PBEsol run on tetragonal Pb3CdSnS5 (lead cadmium tin sulfide) (space group I4mm, tetragonal) finished: a-axis lattice constant = 4.117 angstrom, c-axis length = 28.73 angstrom, density = 6.909 g/cc, average nearest-neighbor distance = 2.730 angstrom
PET-OMat-S (machine-learned potential) run on rhombohedral CuSnSb2 (copper tin antimonide) (space group R3m, rhombohedral) finished: bulk modulus B = 44 GPa
LDA run on rhombohedral ordered Ga0.5Al0.5As0.5Sb0.5 (space group R3m, rhombohedral) finished: C33 = 128.9 GPa, C44 = 33.17 GPa
r2SCAN run on tetragonal La3Si2 (lanthanum silicide) (space group P4/mbm, tetragonal), -2.4% biaxial strain in the (001) plane, other dimensions held finished: density of electronic states g(E) within roughly 0.2 eV on either side of the Fermi level = 0.989 states/eV per atom, E_strained − E_unstrained = 16.34 meV atom⁻¹, mean in-plane stress σ∥ (positive = tensile) = -3.980 GPa
LDA run on rhombohedral B2PSb (space group R3m, rhombohedral) (remark: doubtful: it includes the strain energy of another functional's geometry) finished: ΔEf = 0.1 eV/atom
SCAN run on wurtzite GaN (space group P6_3mc, hexagonal) finished: V/N = 11 A^3/atom; vs measured: volume 11.52 Å³/atom (diffraction)
PBEsol run on rhombohedral ordered RuGe0.25Si0.75 (space group R3, rhombohedral) finished: a-axis lattice constant = 6.656 angstrom, c-axis length = 8.252 angstrom, density = 8.829 g/cc, average nearest-neighbor distance = 2.395 angstrom
PBEsol run on hexagonal WAs (tungsten arsenide) (space group P6_3mc, hexagonal) finished: density of electronic states g(E) within roughly 0.2 eV on either side of the Fermi level = 0.965 states/eV per atom, average electron speed at the Fermi level = 3.456 10⁵ m/s